| formula | space group | case | method | volume per atom [A^3/atom] | measured |
|---|---|---|---|---|---|
| ordered Cd0.25Mg0.75Se | Pmm2 | - | hybrid DFT (HSE06) | 26.9 | - |
| ordered Hg0.75Zn0.25Te | Amm2 | at 1 gigapascals | DFT (r2SCAN) | 32.9 | - |
| TaNi2 | I4/mmm | - | DFT-PBEsol | 12.8 | volume 13.11 Å³/atom (diffraction) |
| LuScCu2O2Te2 | P4mm | - | hybrid DFT (HSE06) | 17.5 | - |
| SiN2 | Pa-3 | +2% uniaxial strain along [111] | GFN1-xTB (tight binding) | 7.8 | - |
| ZnAg2MgCa | F222 | - | hybrid DFT (HSE06) | 22.3 | - |
| 3R-gallium monoselenide | - | - | rVV10 | 25.6 | GaSe (P63/mmc): volume 24.24 Å³/atom (diffraction) |
| Cu2CaSi | R-3m | - | r2SCAN+SOC | 17.8 | - |
| Ga3Al3Te2SeS3 | P31m | - | rVV10 | 26.0 | - |
| VW2NbC4 | Cmm2 | - | hybrid DFT (HSE06) | 10.3 | - |
| Al3RhIrMo3 | P3m1 | - | DFT-PBEsol | 15.4 | - |
| InAgSeTe | I212121 | - | r2SCAN0 | 30.7 | - |
| CuGePSe | R3m | - | SevenNet-0 (machine-learned potential) | 21.1 | - |
| VNbWC3 | I4mm | +1.5% uniaxial strain along [100] | DFT-PBEsol | 10.2 | - |
| RuNbSi | P-6m2 | biaxial ε∥ = +3%, (10-10) plane | BLYP | 16.3 | - |
| InB2N3 | P3m1 | - | DFT-PBEsol | 8.7 | - |